Within r²SCAN, orthorhombic HoTcSi [Pnma, #62] is found to have a volume of 18.0 Å3/atom.
Within r²SCAN+rVV10, Hf2P3S [P4/nmm] is found to have a volume of 16.4 Å3/atom.
ThRhSbN [P4/nmm] was studied in r²SCAN, where its volume equals 19.9 Å3/atom.
Within GGA-PBE, Pt3Be2Pb [P6/mmm] is found to have a volume of 15.7 Å3/atom.
monoclinic Cu$_3$Sb$_4$S$_8$ [Pm, #6] was studied in GGA-PBE, where its volume equals 23.5 Å3/atom.
Experimentally, BiB3O6 (C2) has a volume of 11.13 Å³/atom (diffraction). γ-BiB$_3$O$_6$ [P2$_1$/c, #14] was studied in r²SCAN, where its volume equals 9.1 Å3/atom.
Within r²SCAN+rVV10, HgBe2F6 [C2/c] is found to have a volume of 11.5 Å3/atom.
orthorhombic Er$_2$Se$_2$S [Immm, #71] was studied in r²SCAN+rVV10, where its volume equals 26.5 Å3/atom.